First-principles data

With DFT (PBE), we obtain for Sn₂Si₂GeC₃ (#8) a volume of 16.2 Å³/atom.

With DFT (PBEsol), we obtain for PdPtSe₄ (#14) a volume of 19.3 Å³/atom.

With DFT (LDA), we obtain for Cu₂NI (#119) a volume of 18.6 Å³/atom.

With MACE-MPA-0 (machine-learned potential), we obtain for MnFeNi (#47) a volume of 11.3 Å³/atom.

With MACE-MPA-0 (machine-learned potential), we obtain for K3NaS2O8 (P-3m1) a volume of 15.6 Å³/atom. In the lab, it shows a volume of 14.59 Å³/atom (diffraction).

With PET-OMat-S (machine-learned potential), we obtain for Pt2GeSi (Pmn21) a volume of 16.1 Å³/atom.

Calculations on CoNiAsI (#156) with DFT (LDA) yield a volume of 19.3 Å³/atom.

Calculations on AgTe₂Se (#139) with SevenNet-0 (machine-learned potential) yield a volume of 26.9 Å³/atom.